DFT results

Crystal & Space group & Case & measured & Functional & Remark & Result \\
\hline
trigonal Al$_{2}$Ta$_{3}$Ti$_{3}$C$_{4}$ & P3m1 & - & - & PET-MAD-S 1.6 (machine-learned potential) & without LO-TO splitting & highest zone-center phonon 651 cm⁻¹ \\
cubic Ga$_{3}$Mg & Pm$\bar{3}$m & - & - & r²SCAN & - & bulk modulus 60 GPa \\
rhombohedral YCaSeS & R3m & - & - & MACE-MPA-0 (machine-learned potential) & - & shear modulus (Hill average) 42.87 GPa; Young's modulus (Hill average) 105.7 GPa; elastic constant C11 121.2 GPa; elastic constant C12 31.80 GPa; elastic constant C13 46.38 GPa; elastic constant C33 101.6 GPa \\
cubic AlRuSr$_{2}$O$_{6}$ & Fm$\bar{3}$m & +0.5% equibiaxial strain in (001) & - & PBEsol+DMFT & not the ground state & largest lasting moment of a d shell in the paramagnet 2.293 μB; largest instantaneous moment of a d shell 2.617 μB \\
monoclinic KSeO$_{2}$F & P2$_{1}$/m & uniaxial ε_[100] = +1.6%, ε$_{⊥}$ = 0 & - & HSE06 & - & calculated smallest direct gap 5.237 eV; energy relative to the unstrained cell 0.588 meV/atom; uniaxial stress, positive in tension 0.575 GPa \\
rhombohedral Ta$_{5}$TiC$_{3}$ & R3 & - & - & HSE06 & - & formation energy -0.79 eV per atom \\
delafossite CuLaO$_{2}$ & R$\bar{3}$m & +1.2% equibiaxial strain in (0001) & unstrained CuLaO2 (3-layer polytype, R-3m): highest zone-centre phonon 652 cm⁻¹ (powder, Raman) & PBEsol & without LO-TO splitting & highest zone-center phonon 648 cm⁻¹ \\
La2Rh & Pnnm & - & - & BLYP & - & density of states within about 0.4 eV of the Fermi level 1.116 states/eV per atom \\
trigonal TlKO$_{2}$ & P$\bar{3}$m1 & - & - & mBJ & - & electron effective mass 0.48 electron masses \\
orthorhombic MgSrBaAs$_{2}$ & Cmc2$_{1}$ & - & - & rev-vdW-DF2 & doubtful: it includes the strain energy of another functional's geometry & formation energy -1.12 eV per atom \\
Co3Al & I4/mmm & - & - & HSE06 & - & density of states within about 0.4 eV of the Fermi level 0.358 states/eV per atom; spin polarisation near the Fermi level -33.07 %; largest spin moment on one atom 2.248 μB \\
tetragonal Zr$_{2}$N$_{2}$O & I4/mmm & - & - & PBEsol & doubtful & electron effective mass 0.32 electron masses \\